DFT results

Q: What does PBE give for the (110) surface of B2 NiAl [Pm-3m] (8.2 Å film)?
A: The work function is 4.73 eV.
Experimentally, it has a work function of 4.81 eV (CsCl structure (B2), (110) face, photoemission low-energy cutoff).

Q: What does PBE give for Al2Li2SSe3 [#6]?
A: The bulk modulus is 32 GPa.

Task: estimate the PBEsol result for a (100)-oriented MoW surface [#65] (11.0 Å slab).
Answer: density of states within about 0.2 eV of the Fermi level 0.872 states/eV per atom

Task: estimate the PBEsol result for AsGa3N2 [#119].
Answer: volume 14.6 Å³/atom

Task: estimate the r2SCAN+D3(BJ) result for a sheet of SnGeBi4Se8 [Cm] (2 layers).
Answer: cleavage energy 0.35 J/m2

Q: What does r²SCAN give for a neutral N vacancy defect (Vac_N) (site 2 of 4) in alpha-Ge3N4 (calculated in a cell of 28 atoms)?
A: The calculated gap between filled and empty levels is 0.000 eV.

Task: estimate the PBE+D3(BJ) result for the (11-20) surface of In4AlP2As3 [R3m] (8.5 Å film).
Answer: calculated smallest direct gap 1.263 eV

Task: estimate the r²SCAN result for a substitutional Cl impurity at the O site (Cl_O) in Ba2I2O [#72] (1/10 substitution) (remark: doubtful).
Answer: substitution energy 2.28 eV

Task: estimate the LDA result for a neutral Si vacancy defect (Vac_Si) (next to 3 Mo, 5 Si and 2 W) in MoSi6W2 [#12] (27-atom cell, μ_i = μ_i(pure element)) (remark: doubtful: it includes the strain energy of another functional's geometry).
Answer: defect formation energy 3.21 eV

Q: What does PBE give for the (11-20) surface of In4NP3 [R3m] (6.1 Å film)?
A: The electron affinity is 4.45 eV.

Q: What does optB86b-vdW give for a (0001)-oriented hexagonal GeO2 surface (7.7 Å slab)?
A: The ionization energy is 8.39 eV.

Task: estimate the WC result for TaNbC2 [P-6m2] (remark: doubtful: it includes the strain energy of another functional's geometry).
Answer: energy of formation -0.46 eV/atom